PBEsol predicts that Cd6SSe2Te3 in Pmm2 has a calculated largest eigenvalue gap in the neighborhood of the Fermi level of 0.401 eV and a calculated energy gap between occupied and unoccupied states of 0.401 eV.
HSE06 gives In2STe2 in Cm a calculated largest eigenvalue gap in the neighborhood of the Fermi level of 1.916 eV and a calculated energy gap between occupied and unoccupied states of 1.916 eV.
HSE06 gives the (110) surface of TiRuIrAl in F-43m (10.7 Å film) a work function φ of 4.47 eV.
PBEsol gives Cu7Pd2 in P-31m (remark: without LO-TO splitting) a highest phonon wavenumber at q = 0 (without LO–TO splitting) of 245 cm⁻¹.
r2SCANh gives bismuthinite (Bi2S3) in Pnma a calculated electronic band gap of 2.26 eV. In experiments on Bi2S3 (Pnma), the band gap is 1.3 eV (orthorhombic).
PBEsol gives the (10-10) surface of CaCuBi in P63mc (11.9 Å film) (remark: doubtful: the cells may differ in a second way, such as a distortion that only some of them made, so their differences needn't come from the stated change) a work function φ of 3.89 eV.
r2SCAN predicts that a Ta atom occupying a Zr lattice site (Ta_Zr) in Zr3Y5N8 in R-3m (1 in 6) has a D(E) averaged from about 0.4 eV below to about 0.4 eV above EF of 0.223 states/eV per atom.
HSE06 gives a (100)-oriented surface of ordered SrS0.2Se0.8 in I4/mmm (4.4 Å film) an ionization potential of 5.12 eV.
r2SCAN predicts that PtMo3S4Te4 in R3m has a D(E) averaged from about 0.4 eV below to about 0.4 eV above EF of 0.307 states/eV per atom.
HSE06 predicts that the (100) surface of CoCu5Al in I4mm (3.9 Å film) has a calculated electronic band gap of 0.00 eV.
HISS predicts that SnAgBa in P2_13 has a D(E) averaged from about 0.4 eV below to about 0.4 eV above EF of 0.468 states/eV per atom.
HISS gives AuMnLa2N in P4/mmm a highest spin magnetic moment among all atomic sites of 3.791 Bohr magnetons.